compound; symmetry; functional; remark; volume [Å³ per atom]; expt.
IrPtNi2Al4; I4mm; DFT (LDA); -; 12.7; -
W2RuNi2Si4; P3m1; SevenNet-0 (machine-learned potential); doubtful: it relaxed to a cell whose proportions differ from the given one's by over 8%; 14.8; -
zinc blende cadmium(II) selenide; -; bond-order (force field); -; 27.6; CdSe (P63mc): volume 28.05 Å³/atom (diffraction)
V2CrFe9; P4/mmm; DFT-r2SCAN; doubtful; 12.0; -